At the DFT (PBEsol) level, wurtzite beryllium oxide (ε_[0001] = -3%, uniaxial) shows a computed lowest direct band-gap energy E_dir of 7.513 eV. As measured, unstrained BeO (wurtzite, P63mc) has a band gap of 10.6 eV.

According to DFT (PBE), tantalum molybdenum nitride (TaMoN) in P4/nmm, tetragonal (ε_[100] = -1.6%, uniaxial) has an electronic density of states near the Fermi level (within about 0.2 eV) of 0.259 states/eV per atom, a strain-induced change in total energy of 4.574 meV atom⁻¹ and a longitudinal stress in uniaxial tension (+) or compression (−) of -7.487 GPa.

At the DFT (PBEsol) level, wurtzite-derived zinc silicon nitride (ε_[100] = -0.75%, uniaxial) (remark: without LO-TO splitting) shows a highest-frequency Γ mode without LO–TO splitting of 926 cm⁻¹.

According to PBE+D3(BJ), lutetium scandium chloride (LuScCl₆) in R3, rhombohedral has a V/N of 26.8 Å³ per atom.